When cubic Sc₈O₆N (space group No. 225) (spin-orbit: if heavy) is calculated with anisotropic Eliashberg theory in r²SCAN, the superconducting temperature by anisotropic Eliashberg theory in r2SCAN, with any correction for spin-orbit coupling is 4.2 K.

We ran r²SCAN with independent particles and HSE06's gap, at long wavelengths on monoclinic TiSi₃₉C₄₀ (space group No. 6) (gap: HSE06, wavelength: 589, thickness: 500) and found that its long-wave refractive index by independent particles is 2.55 and its long-wave birefringence by independent particles is 0.041.

We ran r²SCAN on orthorhombic HoCoSi (space group No. 62) and found that its volume is 16.3 Å³/atom.

When monoclinic Be₂AlF₇ (space group No. 5) is calculated with r²SCAN, the electronic permittivity by r2SCAN is 1.89.

When orthorhombic RbNaAl₂(CN₂)₄ (space group No. 18) is calculated with r²SCAN, the shear modulus is 35 GPa and the Young's modulus is 94 GPa.

We ran r²SCAN on rhombohedral Zn₂TiNbO₆ (space group No. 148) and found that its magnetic moment is 0.00 μB/atom.

When the (20-23) surface of TaWAs2 (space group P-6m2) is calculated with r²SCAN, the surface energy is 1.67 J/m2.

We ran HSE on rock-salt scandium nitride (space group No. 225) and found that its magnetic moment is 0.00 μB/atom.

We ran r²SCAN on cubic CuMn₃Te₄ (space group No. 215) and found that its theoretical band gap is 0.00 eV.

We ran r²SCAN on cubic La₄MgRu (space group No. 216) and found that its mean ε2 of the transitions between bands from 800 to 2500 nm is 57.5, its mean absorption of a small sphere in water from 700 to 1350 nm is 4.0 μm² per μm³ and its mean absorption of a small sphere in water from 400 to 700 nm is 16.3 μm² per μm³.

We ran HSE06+D3 on 4H-tin disulfide and found that its volume is 21.8 Å³/atom.

We ran r²SCAN on SrCaCo2N2 (space group P-4m2) (temperature: 300) and found that its share of the heat-carrying phonons' scattering that is by four-phonon collisions at 300 K by the Boltzmann equation in r2SCAN is 6.2 % and its free path beyond which half of the heat is carried at 300 K by the Boltzmann equation in r2SCAN is 27.5 nm.

When B27 iron monoboride is calculated with r²SCAN, the largest atomic moment is 2.19 μB, the magnetisation is 0.00 T, the size of the spin polarisation at Fermi level is 0.00 % and the lead of parallel spins over the best other order is -11 meV per magnetic atom. Experiment gives FeB (Pnma) an ordered moment of 1.1 μB (for Fe, 4 K, magnetisation) and a saturation moment per atom of 0.56 μB (FeB type, bulk magnetic measurements).

We ran r²SCAN on the (103) surface of orthorhombic Ti₂VC₃ (space group No. 71) and found that its surface energy is 1.54 J/m2.

When tetragonal Zr₂Nb₄In (space group No. 139) is calculated with isotropic Eliashberg theory in r²SCAN, the superconducting temperature by isotropic Eliashberg theory is 12.3 K.

We ran r²SCAN on tetragonal TiNb₂Al (space group No. 131) and found that its density is 6.30 g/cm³, its energy above competing phases is 51 meV/atom, its cohesive energy is 5.52 eV/atom and its states at Fermi level is 1.11 per eV per atom.